Simulation summary

| compound | symmetry | case | theory | result | experiment |
|---|---|---|---|---|---|
| rhombohedral HfMgO3 | R-3, No. 148 | - | HSE06 | calculated E_gap 6.8 eV | - |
| hexagonal Al2Cu3La | P6/mmm, No. 191 | - | r2SCAN | heat of formation -0.3 eV atom⁻¹ | - |
| orthorhombic Ba4TeSI2 | Cmmm, No. 65 | - | PBEsol | calculated E_gap 0.0 eV | - |
| Ba2ScO4 | I4/mmm | - | BLYP | N(E) within ~0.2 eV of EF 1.186 states/eV per atom | - |
| rhombohedral PbZrMg2O6 | R3, No. 146 | at the lattice parameters of Mg2ZrSnO6 | AM05 | calculated minimum direct band gap 2.191 eV | - |
| tetragonal PtCo5MoTa | P4/mmm, No. 123 | - | r2SCAN | total magnetic moment per atom 0.2 μB/atom | - |
| SrPt2As | I-42d | - | r2SCAN+SOC | N(E) within ~0.2 eV of EF 0.319 states/eV per atom | - |
| triclinic C4H5N3O2 | P1, No. 1 | at 3 GPa | HSE06+D3 | cell volume per atom 8 A^3/atom | C4H5N3O2 (P1) at ambient pressure: volume 9.69 Å³/atom (105 K, diffraction) |
| trigonal GaFeRbF6 | P312, No. 149 | +2.4% [0001]/[1-100] shear strain | LDA+U | total magnetic moment per atom 0.4 μB/atom | - |
| orthorhombic Ni5Al | Cmmm, No. 65 | - | SevenNet-0 (machine-learned potential) | heat of formation -0.3 eV atom⁻¹ | - |
| C2H4O2SSe | Pc | -3% uniaxial strain along [010], other dimensions held | r2SCAN+D3(BJ) | calculated minimum direct band gap 3.557 eV | - |
| ZrRuCoGe | F-43m | - | HSE06 | total magnetic moment per atom 0.2 μB/atom | - |